Computed values

compound & symmetry & system & theory & result & expt. \\
\hline
Ge5C3 & Cm, monoclinic & biaxially strained by +1% in the (001) plane & r2SCAN & frequency of the lowest Γ-point optical mode (negative values denote imaginary frequencies) 81.96 cm⁻¹ & - \\
Pt3SSe2Te3 & P3m1, trigonal & +2% [1-100] uniaxial strain & rVV10 & frequency of the lowest Γ-point optical mode (negative values denote imaginary frequencies) 26.72 cm⁻¹ & - \\
PtLaCa & Cmcm, orthorhombic & - & PBEsol & frequency of the lowest Γ-point optical mode (negative values denote imaginary frequencies) 38.56 cm⁻¹ & - \\
In3BAs3Sb & Pm, monoclinic & - & PBEsol & frequency of the lowest Γ-point optical mode (negative values denote imaginary frequencies) 24.71 cm⁻¹ & - \\
SrO2 & Cmcm, orthorhombic & -3% [100] uniaxial strain & r2SCAN & frequency of the lowest Γ-point optical mode (negative values denote imaginary frequencies) 80.30 cm⁻¹; mean electronic dielectric constant ε∞ 2.676; orientationally averaged refractive index in the long-wavelength limit 1.636 & - \\
GaAuMg4 & I422, tetragonal & - & PBEsol & frequency of the lowest Γ-point optical mode (negative values denote imaginary frequencies) 91.15 cm⁻¹ & - \\
In5CuY & P4/mmm, tetragonal & - & PBEsol & frequency of the lowest Γ-point optical mode (negative values denote imaginary frequencies) 62.98 cm⁻¹; phonon resistivity ρph perpendicular to c at T = 300 K 16.27 micro-ohm cm; 300 K lattice-scattering resistivity along c 17.12 micro-ohm cm; electron-phonon mass enhancement parameter λ 0.459; mean free path of electrons at 300 K 8.460 nm & - \\
CuNi2Nb & P4/mmm, tetragonal & - & PBEsol & frequency of the lowest Γ-point optical mode (negative values denote imaginary frequencies) -80.60 cm⁻¹ & - \\
orthorhombic BeSiN2 & - & pressurized to 5 GPa & PBEsol & frequency of the lowest Γ-point optical mode (negative values denote imaginary frequencies) 287.3 cm⁻¹; mean electronic dielectric constant ε∞ 4.586; orientationally averaged refractive index in the long-wavelength limit 2.142 & - \\
AlGaO3 & R-3, rhombohedral & - & PBEsol & frequency of the lowest Γ-point optical mode (negative values denote imaginary frequencies) 177.4 cm⁻¹; average κL at 300 K 15.28 W/(m·K); lattice thermal conductivity perpendicular to the c axis at 300 K 14.62 W/(m·K); c-axis phonon thermal conductivity κph at T = 300 K 16.62 W/(m·K); orientation-averaged phonon thermal conductivity at 300 K for isotopically pure material 15.40 W/(m·K) & - \\
Al3N2P & P3m1, trigonal & +4.5% shear, axes [0001] and [11-20] & SevenNet-0 (machine-learned potential) & frequency of the lowest Γ-point optical mode (negative values denote imaginary frequencies) 55.32 cm⁻¹ & - \\
GaZn2Sr & R-3m, rhombohedral & - & r2SCAN & frequency of the lowest Γ-point optical mode (negative values denote imaginary frequencies) 25.54 cm⁻¹ & - \\
3R-GaCuO2 & - & biaxially strained by +0.5% in the (10-10) plane & PET-OMat-S+D3(BJ) (machine-learned potential) & frequency of the lowest Γ-point optical mode (negative values denote imaginary frequencies) 123.7 cm⁻¹ & - \\
CrCu3As2 & P-4m2 & - & PBEsol & frequency of the lowest Γ-point optical mode (negative values denote imaginary frequencies) 80.59 cm⁻¹ & - \\
PtCuCaSi2 & I-4m2, tetragonal & biaxially strained by +2.4% in the (001) plane & PET-OMAD-S (machine-learned potential) & frequency of the lowest Γ-point optical mode (negative values denote imaginary frequencies) 71.89 cm⁻¹ & - \\
ZrKCs2OH5 & I4mm, tetragonal & +1% [100] uniaxial strain & r2SCAN & frequency of the lowest Γ-point optical mode (negative values denote imaginary frequencies) 54.27 cm⁻¹; mean electronic dielectric constant ε∞ 2.987; orientationally averaged refractive index in the long-wavelength limit 1.728 & - \\
PbNa2GeCl6 & R3, rhombohedral & - & MACE-MPA-0 (machine-learned potential) & frequency of the lowest Γ-point optical mode (negative values denote imaginary frequencies) 53.00 cm⁻¹ & - \\
InTe & Fm-3m & +3% shear strain between [001] and [110] & r2SCAN & frequency of the lowest Γ-point optical mode (negative values denote imaginary frequencies) 79.71 cm⁻¹ & - \\
Pt3IrCa2 & R-3m, rhombohedral & - & HSE06 & frequency of the lowest Γ-point optical mode (negative values denote imaginary frequencies) 71.83 cm⁻¹ & - \\
CsCl-type CoSi & Pm-3m & +2.25% shear strain between [001] and [110] & PET-OMat-S (machine-learned potential) & frequency of the lowest Γ-point optical mode (negative values denote imaginary frequencies) 241.6 cm⁻¹ & - \\
8H-SiC & P63mc & at 2 GPa & PBEsol & frequency of the lowest Γ-point optical mode (negative values denote imaginary frequencies) 109.4 cm⁻¹; mean electronic dielectric constant ε∞ 7.139; orientationally averaged refractive index in the long-wavelength limit 2.672; signed birefringence (nε − nω) 0.039 & SiC (3C, F-43m) at ambient pressure: electronic permittivity = 6.52 (300 K); SiC (4H, P63mc) at ambient pressure: refractive index = 2.64 (at 600 nm); SiC (8-layer polytype, P63mc): size of the birefringence = 0.0377 (doped, at 584 nm, interference fringes in a prism) \\
TiMoAl2 & Imm2 & - & PBEsol & frequency of the lowest Γ-point optical mode (negative values denote imaginary frequencies) 147.8 cm⁻¹ & - \\
AgRbO2 & C2/c, monoclinic & - & PBEsol & frequency of the lowest Γ-point optical mode (negative values denote imaginary frequencies) 67.39 cm⁻¹; mean electronic dielectric constant ε∞ 3.756; orientationally averaged refractive index in the long-wavelength limit 1.938 & - \\
MgAg2SiSe4 & Pmn21 & - & PET-MAD-S 1.6 (machine-learned potential) & frequency of the lowest Γ-point optical mode (negative values denote imaginary frequencies) 25.83 cm⁻¹ & - \\
Ca3GeS4 & Pmm2, orthorhombic & - & LDA & frequency of the lowest Γ-point optical mode (negative values denote imaginary frequencies) 53.99 cm⁻¹ & - \\
SnGeO4 & Cmmm, orthorhombic & - & HSEsol & frequency of the lowest Γ-point optical mode (negative values denote imaginary frequencies) 137.1 cm⁻¹ & - \\
Cd4SSe3 & Pmn21, orthorhombic & pressurized to 6 GPa & r2SCAN & frequency of the lowest Γ-point optical mode (negative values denote imaginary frequencies) 18.40 cm⁻¹ & - \\
Ga3Al2P3Sb2 & R3m & - & r2SCAN & frequency of the lowest Γ-point optical mode (negative values denote imaginary frequencies) 42.13 cm⁻¹; average κL at 300 K 20.16 W/(m·K); lattice thermal conductivity perpendicular to the c axis at 300 K 24.54 W/(m·K); orientation-averaged phonon thermal conductivity at 300 K for isotopically pure material 20.64 W/(m·K) & - \\
Rb2GeF2Cl4 & C2/m, monoclinic & - & PET-MAD-S 1.6 (machine-learned potential) & frequency of the lowest Γ-point optical mode (negative values denote imaginary frequencies) -29.20 cm⁻¹ & - \\
RbGeP & R3m, rhombohedral & - & PET-OMat-S (machine-learned potential) & frequency of the lowest Γ-point optical mode (negative values denote imaginary frequencies) 67.60 cm⁻¹; average κL at 300 K 4.009 W/(m·K); lattice thermal conductivity perpendicular to the c axis at 300 K 4.948 W/(m·K); c-axis phonon thermal conductivity κph at T = 300 K 2.131 W/(m·K); orientation-averaged phonon thermal conductivity at 300 K for isotopically pure material 4.168 W/(m·K) & - \\
Pb2MgSe3 & P-3m1, trigonal & - & PBEsol & frequency of the lowest Γ-point optical mode (negative values denote imaginary frequencies) 50.86 cm⁻¹; average κL at 300 K 1.187 W/(m·K); lattice thermal conductivity perpendicular to the c axis at 300 K 1.089 W/(m·K); c-axis phonon thermal conductivity κph at T = 300 K 1.384 W/(m·K); orientation-averaged phonon thermal conductivity at 300 K for isotopically pure material 1.190 W/(m·K) & - \\
MgBeSi2As4 & I-4 & - & SevenNet-l3i5 (machine-learned potential) & frequency of the lowest Γ-point optical mode (negative values denote imaginary frequencies) 79.62 cm⁻¹ & - \\